r2SCAN, averaged at 300 K gives LiAsTe2 (R-3m) a mean hole effective mass m_h* of 0.34 m_e.
r²SCAN gives TcOs3Pt2Be2 (P4mm) a total magnetic moment per atom of 0.0 μ_B/atom.
r2SCAN+rVV10 predicts that Br3Cs (Pnma, #62) has a frequency of the lowest Γ-point optical mode of 19 cm⁻¹ and a highest Γ-point phonon frequency including LO–TO splitting of 230 cm⁻¹.
r²SCAN predicts that K2BiScO4 (C2/m) has a formation energy of -2.2 eV atom⁻¹.
r2SCAN+rVV10, averaged at 300 K gives BS (P-3m1, #164) a mean hole effective mass m_h* of 0.62 m_e. In the lab, BS (R-3m) shows a hole mass of 0.93 m_e (in the basal plane, 295 K, micro-ARPES).
r²SCAN gives Br3Cl2Cs2H (C2/m, #12) a formation energy of -1.2 eV atom⁻¹.
PET-OMAD, anharmonic (SCPH), static frequency at 300 K, on a structure that the potential relaxed and DFT didn't gives TiRh6SiB3 (P-6m2) (temperature: 300) a static SCPH frequency of the lowest zone-center optical mode at 300 K using an MLIP of 53 cm⁻¹.
r²SCAN predicts that Mg7Mo5Rh8 (P4/mmm) has a crystallographic density D_x of 8.15 g cm⁻³, a signed distance to the hull of all other phases (positive above) of 58 meV per atom, a cohesive energy of 4.51 eV atom⁻¹ and a density of states at the Fermi level of 0.53 per eV per atom.